Calculated properties

fluorite-type CoSi2 in Fm-3m, spin-orbit: if heavy | r²SCAN | ρ(300 K) for 8 nm × 8 nm wire (r2SCAN, SOC-corrected where applicable) 19.1 micro-ohm cm
CuNaS2 in C2/m | HSE06 | calculated E_gap 0.00 eV
LaCu2Al3 in P6/mmm | r²SCAN | calculated E_gap 0.00 eV
Be5ZnMg6Si6O24 in P1 | r²SCAN | magnetic moment 0.00 μB per atom
Bi6PbS4 in R-3m | Meep, on r2SCAN | wire grid polarizer contrast ratio at 365 nm 41.9 dB | WGP transmittance at 365 nm 64 %
Sn3Ge5Si2O20 in Cmm2, (110) surface | r²SCAN | E_surf 1.15 J/m2
Au3Sc in I4/mmm | r²SCAN | bulk modulus K 136 GPa
HfGeSi in Cmcm | r2SCAN+rVV10 | modulus of rigidity (G) 90 GPa | elastic modulus (E) 219 GPa
Sr4O3 in R-3m | r2SCAN+rVV10 | density ρ 4.51 g/cm3 | decomposition energy ΔEd (compound minus competing phases) 96 meV per atom | cohesive energy 4.84 eV per atom | total DOS at the Fermi energy 0.31 per eV per atom
Mg3Cs4Br4Cl6 in Cmce | r²SCAN | modulus of rigidity (G) 9 GPa | elastic modulus (E) 23 GPa
Si3As in C2/m | r2SCAN0 | calculated direct gap Eg^dir 1.64 eV | density ρ 3.04 g/cm3 | decomposition energy ΔEd (compound minus competing phases) 37 meV per atom
MgCd2V2O8 in P21/c | HSE06 | calculated E_gap 4.30 eV
SnY5S4(001) surface in I4/m | r2SCAN+rVV10 | work function 2.93 eV
PtTiO4 in Cmmm, (110) surface | r²SCAN | E_surf 1.59 J/m2
NH4F in P6_3mc | rev-vdW-DF2 | average volume per atom 10.3 Å3/atom; vs measured: volume = 10.17 Å³/atom (diffraction)
NaSrP in P-62m | r²SCAN | electronic contribution to the dielectric constant 6.71
BaSr3Mn4O12 in Im-3m | r2SCAN+U | lowest Γ-point optical vibrational wavenumber 79 1/cm
NbSc2C3 in Immm | r²SCAN | average volume per atom 12.0 Å3/atom
Mn3GeO8 in Cmmm, temperature: 300 | Boltzmann equation in r2SCAN (remark: without scattering by spins) | κl,avg at T = 300 K (r²SCAN) 43.4 W/m·K | smallest principal value of the lattice thermal conductivity tensor at 300 K from the Boltzmann transport equation with r²SCAN 34.52 W/m·K | highest-to-lowest directional ratio of lattice thermal conductivity κl at 300 K obtained by solving the BTE with r2SCAN force constants 1.68
LaTlTeSe in F-43m | r²SCAN | E_form -1.50 eV per atom
Be2SiS4 in Pmn2_1 | r²SCAN | magnetic moment 0.00 μB per atom
alpha-Na2Si2O5 | r²SCAN | bulk modulus K 63 GPa
Ta2Au3Cu3Se8 in R3m | derived from AMSET without the carriers' screening of phonons (r2SCAN's bands fitted to HSE06's, with spin-orbit coupling), and from the phonons' Boltzmann equation (r2SCAN) | peak p-type ZT at 600 K with the lattice thermal conductivity scaled from 300 K 1.11
Ag4SrSb2 in R-3m, compare: mixture | PBEsol | V_PBEsol 22.44 Å3/atom | PBEsol formation enthalpy ΔHf at 0 K -0.317 eV per atom; vs measured: volume = 23.19 Å³/atom (295 K, diffraction)